DFT results

When double perovskite Cs2NaFeCl6 [Fm-3m] is calculated with PBEsol, the spin moment of iron is 3.82 Bohr magnetons. Measurements on it find an ordered moment of 3.4 μB (for Fe, 1.5 K, neutron powder diffraction). When barringerite (diiron phosphide) is calculated with PBE+D3, the spin moment of iron is 2.11 Bohr magnetons. When Fe2P (P-62m) is measured, the ordered moment is 2.2 μB (for Fe, the largest, at the site with five P neighbours, by neutron diffraction). When orthoferrite SmFeO3 (lattice parameters and atomic positions from r2SCAN+U) is calculated with r²SCAN with its own U and V (remark: 4f moments left out), the spin moment of iron is 4.01 Bohr magnetons. When it is measured, the ordered moment is 3.692 μB (single crystal, for Fe, single-crystal neutron diffraction at 300 K). When D03 Fe3Ga is calculated with r²SCAN+rVV10, the spin moment of iron is 2.68 Bohr magnetons. Experimentally, it has an ordered moment of 1.7 μB (for Fe). We ran PBE+U on PrFe4P12 [Im-3] (remark: 4f moments left out) and found that its spin moment of iron is 1.11 Bohr magnetons. We ran LDA on olivine lithium iron phosphate and found that its spin moment of iron is 3.22 Bohr magnetons. Experiment gives it an ordered moment of 3.93 μB (olivine, single crystal, for Fe, 10 K, single-crystal neutron diffraction). We ran HSEsol on 1T-iron(II) iodide and found that its spin moment of iron is 3.62 Bohr magnetons. When FeI2 (P-3m1) is measured, the ordered moment is 3.7 μB (for Fe). When alpha-Fe2O3 [R-3c] is calculated with PBE, the spin moment of iron is 3.32 Bohr magnetons. Experimentally, Fe2O3 (R-3c) has an ordered moment of 5 μB (α, corundum, for Fe, approximate, neutron diffraction). When chalcopyrite AgFeSe2 is calculated with PBE, the spin moment of iron is 3.09 Bohr magnetons. We ran HSEsol on ferberite (FeWO4) [P2/c] and found that its spin moment of iron is 3.41 Bohr magnetons. In the lab, it shows an ordered moment of 4.75 μB (for Fe, at 30 K, by neutron diffraction, on a powder). We ran revPBE+D3 on FeSi2 [Cmce] and found that its spin moment of iron is 0.00 Bohr magnetons. We ran PBE+D3 on calcite-type iron carbonate (remark: D3 may have made this false) and found that its spin moment of iron is 3.36 Bohr magnetons. Measurements on it find an ordered moment of 5 μB (calcite type, for Fe, neutron diffraction). When Fe3Al [Fm-3m] is calculated with BEEF-vdW, the spin moment of iron is 2.48 Bohr magnetons. Experimentally, it has an ordered moment of 1.5 μB (for Fe). We ran BLYP on B35 iron germanide and found that its spin moment of iron is 1.58 Bohr magnetons. In the lab, FeGe (P6/mmm) shows an ordered moment of 1.67 μB (hexagonal, for Fe, 4.2 K). We ran PBEsol on iron oxychloride (FeOCl) [Pmmn] and found that its spin moment of iron is 3.30 Bohr magnetons. When Fe2BP3O12 [P63/m] is calculated with RPBE, the spin moment of iron is 3.80 Bohr magnetons. We ran vdW-DF2 on andradite (Ca3Fe2Si3O12) and found that its spin moment of iron is 3.84 Bohr magnetons. When orthorhombic neodymium orthoferrite is calculated with vdW-DF3-opt2 (remark: 4f moments left out), the spin moment of iron is 3.51 Bohr magnetons. When NdFeO3 (Pnma) is measured, the ordered moment is 4.6 μB (orthorhombic perovskite, for Fe, neutron diffraction). We ran BLYP on inverse spinel iron(II,III) oxide and found that its spin moment of iron is 3.41 Bohr magnetons. Experimentally, Fe3O4 (Fd-3m) has an ordered moment of 3.6 μB (single crystal, for Fe, 298 K, B (octahedral) site, possibly 1.2% Ti, room temperature uncertain). When CaFe4Sb12 skutterudite is calculated with HSEsol, the spin moment of iron is 1.91 Bohr magnetons. We ran vdW-DF2 on MgFe2O4 [Imma] and found that its spin moment of iron is 3.46 Bohr magnetons. Experimentally, MgFe2O4 (spinel, Fd-3m) has an ordered moment of 3.89 μB (for Fe, Fe3+ on tetrahedral A site, 14 mol% Mg on A sites, neutron diffraction). We ran PBE+D3 on jamesonite Pb4FeSb6S14 (remark: D3 may have made this false) and found that its spin moment of iron is 2.97 Bohr magnetons. When schafarzikite (FeSb2O4) is calculated with PBE0, the spin moment of iron is 3.47 Bohr magnetons. Experiment gives it an ordered moment of 3.8 μB (for Fe, 4.2 K, neutron powder diffraction). We ran optB88-vdW on inverse Heusler Fe2CoSi and found that its spin moment of iron is 2.63 Bohr magnetons and its spin moment of cobalt is 1.04 Bohr magnetons.